First-principles data

formula  space group  case  theory  remark  heat of formation [eV/atom]  measured
Hf₃VMoC₅  Cm, monoclinic  -  r2SCAN+SOC  doubtful: it includes the strain energy of another functional's geometry  -0.72  -
Lu₂Pd₅PtSi  Cm, monoclinic  -  DFT (PBEsol)  -  -0.93  -
Hf₃Sb₄  I4/mmm, tetragonal  -  LAK  doubtful: it includes the strain energy of another functional's geometry  -0.29  -
V₄AuAlC₂  P6̄m2, hexagonal  -  MACE-MPA-0 (machine-learned potential)  -  -0.47  -
Ti2MnIr2NiAl2  P-4m2  -  DFT-LDA  doubtful: it includes the strain energy of another functional's geometry  -0.82  -
GaAl₅P₄Sb₂  Cm, monoclinic  -  PET-OMAD-S+D3(BJ) (machine-learned potential)  -  -0.29  -
C6H8N2O2  P21/c  -  DFT-LDA  doubtful: it includes the strain energy of another functional's geometry  -0.27  -
SnH₃Br  Cmc2₁, orthorhombic  -  rVV10  -  -0.08  -
Ba₂VO₃H  Immm, orthorhombic  -  DFT (PBEsol)  doubtful: it relaxed to a cell whose proportions differ from the given one's by over 8%  -2.21  -
Ba₂Fe₁₃O₂₂  Cmce, orthorhombic  -  AM05  doubtful: it includes the strain energy of another functional's geometry  -1.38  -
ordered Li₃As₀.₅Sb₀.₅  P6̄m2, hexagonal  -  DFT-LDA  -  -0.71  -
SrPbHf2O6  Pmma  Pmma order with 67% unlike pairs  TPSS  doubtful: it includes the strain energy of another functional's geometry  -3.04  -
ordered W₀.₅Mo₀.₅O₃  R3m, rhombohedral  -  r2SCAN meta-GGA  -  -2.19  -
NaLiSnTeO₆  R3, rhombohedral  -  WC  doubtful: it includes the strain energy of another functional's geometry  -1.62  -
ScInTe₂  R3̄m, rhombohedral  -  DFT (PBEsol)  -  -0.84  -
PbWO4  I41/amd  -  r2SCAN meta-GGA  -  -2.03  PbWO4 (I41/a): formation enthalpy = -1121 kJ/mol (298 K, Kubaschewski's thermochemical tables)